First-principles data

When ZnBeS2 (P-4m2, #115) (-3.6% axial strain in the [001] direction) is calculated with LDA (VWN), the theoretical band gap is 2.89 eV.

When CsI (Fm-3m) is calculated with PBEsol (remark: without LO-TO splitting), the highest zone-center phonon is 62 cm-1. Measurements on CsI (Pm-3m) find a highest zone-centre phonon of 63.7 cm⁻¹ (give or take 1.7).

We ran r2SCAN+D3(BJ) on berndtite (SnS2) (P-3m1, #164) (P = 6 GPa) and found that its theoretical band gap is 1.31 eV. Experiment gives SnS2 (CdI2 type, P-3m1) at ambient pressure a band gap of 2.21 eV (indirect, optical absorption).

When delta-WC is calculated with rVV10, the theoretical band gap is 0.00 eV. As measured, it has a band gap of 0 eV (a metal, no gap).

We ran PBEsol on CdAs2O6 (P-31m, #162) (+0.75% axial strain in the [0001] direction) and found that its theoretical smallest direct gap is 2.463 eV.

We ran LDA on rock-salt PbTe and found that its theoretical smallest direct gap is 0.562 eV. Experimentally, it has a smallest direct gap of 0.32 eV (rocksalt, 300 K, direct).

When ZnMgO2 (P-4m2, #115) (+1% (100) biaxial strain) is calculated with PBEsol, the Poisson's ratio (Hill average) is 0.348, the longitudinal speed of sound in a polycrystal is 6.592 km/s, the transverse speed of sound in a polycrystal is 3.183 km/s and the elastic Debye temperature is 465.9 K.

When ScCu2Si2 (I4/mmm) is calculated with LDA, the density of states within about 0.2 eV of the Fermi level is 0.227 states/eV per atom.

We ran PBE on AgNa3Br4 (Pm-3m, #221) and found that its transverse speed of sound in a polycrystal is 1.671 km/s and its elastic Debye temperature is 186.2 K.

When brizziite (NaSbO3) is calculated with GLLB-SC, the theoretical smallest direct gap is 5.783 eV. In experiments on it, the band gap is 3.6 eV (ilmenite).

When rock-salt NbC (Fm-3m) is calculated with SCAN, the density of states within about 0.2 eV of the Fermi level is 0.351 states/eV per atom and the mean Fermi velocity is 8.528 10⁵ m/s.

We ran PBEsol on rock-salt SrTe and found that its bulk modulus is 36 GPa. In experiments on it, the bulk modulus is 40 GPa (powder, high-pressure X-ray diffraction).

We ran SCAN on Rh3Ti (Pm-3m, #221) and found that its volume is 13.7 Å³/atom. Experimentally, it has a volume of 13.96 Å³/atom (diffraction).

When Sc3InC (Pm-3m) (on the lattice of Ti3InC) is calculated with PBEsol, the mean distance to the nearest neighbour is 2.274 Å and the mean distance from the Sc site to its 2 nearest neighbours is 2.100 Å.

When oldhamite (CaS) is calculated with PW91, the theoretical band gap is 2.29 eV. Experimentally, it has a band gap of 4.4 eV (indirect).

When rock-salt ScP is calculated with r²SCAN, the density of states within about 0.2 eV of the Fermi level is 0.104 states/eV per atom, the shear modulus (Hill average) is 69.86 GPa, the Young's modulus (Hill average) is 170.8 GPa, the elastic constant C11 is 227.9 GPa, the elastic constant C12 is 39.72 GPa and the elastic constant C44 is 57.15 GPa.

We ran PET-MAD-S 1.6 (machine-learned potential) on VMoC2 (R-3m, #166) and found that its shear modulus (Hill average) is 146.2 GPa, its Young's modulus (Hill average) is 370.3 GPa, its elastic constant C11 is 442.4 GPa, its elastic constant C12 is 150.2 GPa, its elastic constant C13 is 192.4 GPa and its elastic constant C33 is 419.0 GPa.

We ran PBEsol on rock-salt HfN (Fm-3m) and found that its density of states within about 0.4 eV of the Fermi level is 0.302 states/eV per atom, its shear modulus (Hill average) is 168.6 GPa, its Young's modulus (Hill average) is 424.1 GPa, its elastic constant C11 is 642.9 GPa, its elastic constant C12 is 116.3 GPa and its elastic constant C44 is 124.1 GPa. Experiment gives it a shear modulus of 141 GPa (isotropic average), a Young's modulus of 530 GPa (fcc), a C11 of 679 GPa (295 K, neutron scattering), a C12 of 119 GPa (295 K, neutron scattering) and a C44 of 150 GPa (rock salt).

We ran PBEsol on cubic Li2S and found that its Poisson's ratio (Hill average) is 0.185, its longitudinal speed of sound in a polycrystal is 7.178 km/s, its transverse speed of sound in a polycrystal is 4.464 km/s and its elastic Debye temperature is 593.0 K.

We ran PBEsol on B3 AlP (+1.2% (001) biaxial strain) and found that its density is 2.329 g/cm³, its mean distance to the nearest neighbour is 2.377 Å, its shortest distance from P to its first shell of neighbours is 2.377 Å, its longest distance from P to its first shell of neighbours is 2.377 Å and its strain normal to the (001) plane is -1.256 %. As measured, unstrained AlP (F-43m) has a density of 2.42 g/cm³.

When PdCuSnSb (P3m1) is calculated with PET-MAD-S 1.6 (machine-learned potential) (remark: without LO-TO splitting), the highest zone-center phonon is 219 cm-1.

We ran r²SCAN on WMoCV (P3m1, #156) and found that its formation energy is 0.20 eV/atom.

When Cu3Ir (Pm-3m) is calculated with r²SCAN, the formation energy is 0.10 eV/atom.

We ran PBE on AlCuCoTa (P4mm, #99) and found that its density of states within about 0.2 eV of the Fermi level is 0.659 states/eV per atom and its mean Fermi velocity is 3.460 10⁵ m/s.

We ran r²SCAN on Mo2RhAl5 (P4/mmm) and found that its volume is 14.8 Å³/atom.

We ran PET-OMat-S (machine-learned potential) on zinc-blende ZnS (F-43m) (+3% biaxial strain in the (001) plane) and found that its mean lattice thermal conductivity at 300 K is 23.59 W/(m K), its lattice thermal conductivity across the c axis at 300 K is 23.40 W/(m K), its lattice thermal conductivity along the c axis at 300 K is 23.95 W/(m K) and its mean lattice thermal conductivity at 300 K with a single isotope of each element is 24.94 W/(m K). Experimentally, unstrained ZnS (F-43m) has a thermal conductivity of 27 W/(m K) (300 K). Experimentally, unstrained ZnS (cubic, F-43m) has a thermal conductivity of 26.6 W/(m K) (single crystal, 298 K). Experimentally, unstrained ZnS (zincblende, F-43m) has a thermal conductivity of 0.26 W/(cm K) (300 K).

When hcp Li (P6_3/mmc, #194) (+1.5% axial strain in the [0001] direction) is calculated with PET-MAD-S 1.6 (machine-learned potential), the volume is 21.4 Å³/atom. Experimentally, unstrained Li (P63/mmc) has a volume of 21.34 Å³/atom (78 K, diffraction).

We ran WC on BaLiAs (P-6m2, #187) (P = 0.5 GPa) and found that its hole mass (harmonic mean over directions) is 0.127 m_e.

We ran PBEsol on TiLu3H8 (Pm-3m, #221) and found that its density is 8.649 g/cm³, its mean distance to the nearest neighbour is 1.993 Å, its lattice constant a is 4.813 Å, its mean distance from Lu to its 8 nearest neighbours is 2.135 Å and its mean distance from Ti to its 8 nearest neighbours is 1.945 Å.

We ran PBEsol on LiBa (Pm-3m, #221) and found that its bulk modulus is 11 GPa.

When AgPN2 (I-42d, #122) is calculated with PBE, the electron effective mass is 0.43 m_e.

When GaB2P3 (I-4m2) is calculated with PET-MAD-S 1.6 (machine-learned potential), the lowest optical phonon at the zone centre (negative if imaginary) is 159.3 cm⁻¹, the mean lattice thermal conductivity at 300 K is 92.66 W/(m K), the lattice thermal conductivity across the c axis at 300 K is 111.7 W/(m K) and the mean lattice thermal conductivity at 300 K with a single isotope of each element is 99.78 W/(m K).